Task: estimate the PBE+D3(BJ) result for ordered GaSe0.5S0.5 [No. 156].
Answer: volume 23.1 A^3/atom

Q: What does DFT-LDA give for Si5C3 [P-43m]?
A: The volume is 12.1 A^3/atom.

Q: What does SevenNet-0 (machine-learned potential) give for InScAl2O6 [No. 8]?
A: The volume is 11.5 A^3/atom.

Task: estimate the MACE-MPA-0 (machine-learned potential) result for BCT-zinc oxide.
Answer: volume 13.0 A^3/atom
Experimentally, ZnO (P63mc) has a volume of 11.90 Å³/atom (298 K, diffraction).

Q: What does PW91 give for gray antimony (Sb)?
A: The volume is 32.5 A^3/atom.
Measurements on Sb (R-3m) find a volume of 30.14 Å³/atom (diffraction).

Q: What does MACE-MPA-0+D3(BJ) (machine-learned potential) give for KLaTiO4 [P4/nmm]?
A: The volume is 14.2 A^3/atom.
As measured, it has a volume of 14.20 Å³/atom (298 K, diffraction).

Q: What does PET-OMAD-S (machine-learned potential) give for Si2CGe [No. 31]?
A: The volume is 14.7 A^3/atom.

Task: estimate the GGA-PBEsol result for Y2PBrCl2 [No. 47].
Answer: volume 26.9 A^3/atom

Task: estimate the GGA-PBE result for MgZn5O6 [No. 8].
Answer: volume 12.3 A^3/atom

Task: estimate the DFT-LDA result for 2H-niobium disulfide.
Answer: volume 18.3 A^3/atom

Q: What does SevenNet-0 (machine-learned potential) give for W2MoSi6 [Fmmm]?
A: The volume is 13.7 A^3/atom.

Task: estimate the GGA-PBEsol result for AuIn [P4/mmm].
Answer: volume 19.9 A^3/atom

Task: estimate the GGA-PBE result for GeZrO4 [No. 65].
Answer: volume 11.4 A^3/atom
When GeZrO4 (I41/a) is measured, the volume is 10.41 Å³/atom (diffraction).

Task: estimate the GGA-PBE result for MgSiSb2 [No. 33].
Answer: volume 31.1 A^3/atom

Task: estimate the GGA-PBEsol result for ordered Hf0.5Zr0.5In [No. 11].
Answer: volume 22.2 A^3/atom

Q: What does r2SCAN+rVV10 give for Ge4STe2Se [No. 6]?
A: The volume is 25.6 A^3/atom.

Q: What does MACE-MPA-0 (machine-learned potential) give for BaH2GeO4 [I-42d]?
A: The volume is 13.2 A^3/atom.

Task: estimate the MACE-MPA-0+D3(BJ) (machine-learned potential) result for mercurous sulfate [No. 13].
Answer: volume 17.3 A^3/atom
In experiments on it, the volume is 16.59 Å³/atom (295 K, diffraction).

Task: estimate the GGA-PBEsol result for SrBiSbO6 [No. 149].
Answer: volume 15.2 A^3/atom

Q: What does GGA-PBE give for Fe2PtPd [No. 47]?
A: The volume is 13.9 A^3/atom.

Task: estimate the SevenNet-l3i5 (machine-learned potential) result for hexagonal close-packed aluminum.
Answer: volume 16.5 A^3/atom
In the lab, Al (Fm-3m) shows a volume of 16.60 Å³/atom (diffraction).

Task: estimate the PET-OMat-S (machine-learned potential) result for D03-ordered Fe3Co.
Answer: volume 11.5 A^3/atom

Q: What does PET-OMat-S (machine-learned potential) give for D019 Mg0.25Cd0.75?
A: The volume is 22.0 A^3/atom.
In the lab, MgCd3 (P63/mmc) shows a volume of 21.22 Å³/atom (diffraction).

Task: estimate the PET-OMAD-S (machine-learned potential) result for Y2Sc2AlN5 [Cm].
Answer: volume 12.1 A^3/atom